First-principles data

[r²SCAN] Ti2Ni [Fd-3m]: bulk modulus = 151 GPa
[Boltzmann equation in r²SCAN+rVV10] Al4 Cd1 Mn1 Se8 [#81] (remark: without scattering by spins): ratio of the best direction's lattice thermal conductivity to the worst's at 300 K by the Boltzmann equation in r2SCAN = 1.05, lattice thermal conductivity in its worst direction at 300 K by the Boltzmann equation in r2SCAN = 4.60 W/(m K), mean lattice thermal conductivity in r2SCAN with dispersion forces at 300 K = 4.67 W/(m K)
[HSE] Ca3 O4 Zn1 [#8]: formation energy = -2.5 eV/atom
[r²SCAN] ZrO2 [P-43m]: theoretical least direct gap = 4.69 eV [measured: ZrO2 (monoclinic, P21/c): smallest direct gap = 5.3 eV (electron energy loss spectroscopy)]
[r²SCAN, harmonic] Ca1 O11 Sn5 [#63]: top of the phonon spectrum by r2SCAN = 821 cm⁻¹, lowest frequency by r2SCAN among the waves that double the primitive cell (negative if imaginary) = 25.5 cm⁻¹, ratio of the lowest phonon gap's upper edge to its lower (1 if there is no gap) by r2SCAN = 1
[r²SCAN+rVV10, with independent particles] Ni1 Se7 Ta2 [#12]: film's extinction coefficient k at 365 nm = 1.59, film's refractive index n at 365 nm = 2.64
[derived from AMSET without the carriers' screening of phonons (r²SCAN's bands fitted to HSE06's, with spin-orbit coupling), and from the phonons' Boltzmann equation (r²SCAN)] Ba1 Ga2 Se6 Si1 [#1]: peak figure of merit with electrons at 600 K for the lattice scaled from 300 K = 0.52
[r²SCAN+rVV10] Sr3AlO4F [I4/mcm], temperature: 300: lattice thermal conductivity in its best direction at 300 K by the Boltzmann equation in r2SCAN = 2.37 W/(m K), mean lattice thermal conductivity with one isotope of each element at 300 K by the Boltzmann equation in r2SCAN = 2.34 W/(m K), share of the heat-carrying phonons' scattering that is by four-phonon collisions at 300 K by the Boltzmann equation in r2SCAN = 19.2 %, free path beyond which half of the heat is carried at 300 K by the Boltzmann equation in r2SCAN = 6.5 nm, lattice thermal conductivity along a at 300 K by the Boltzmann equation in r2SCAN = 2.37 W/(m K), lattice thermal conductivity along b at 300 K by the Boltzmann equation in r2SCAN = 2.37 W/(m K)
[r²SCAN+rVV10] (112̄3)-oriented Cd1 S5 Zn4 surface [#160]: surface energy = 0.8 J/m2
[r²SCAN+U] Ca3 Fe2 Hf2 O12 Si1 [#142]: density = 5.38 g/cm³, energy above competing phases = -9 meV/atom
[DD-r²SCANH with spin-orbit coupling] Zn2Al2S5 [C2]: excess of the least direct gap over the band gap by DD-r2SCANH = 0.10 eV
[r²SCAN+rVV10, harmonic] Ti2Ge [P-62m]: lowest optical phonon at Γ (negative if imaginary) by r2SCAN = 124 cm⁻¹, highest phonon at Γ without the LO shift by r2SCAN = 338 cm⁻¹, lowest phonon among the waves that double the cell (negative if imaginary) by r2SCAN = 93 cm⁻¹, most imaginary phonon (negative, or 0 if there is none) by r2SCAN = 0 cm⁻¹, top of the phonon spectrum by r2SCAN = 373 cm⁻¹, mean phonon frequency by r2SCAN = 223 cm⁻¹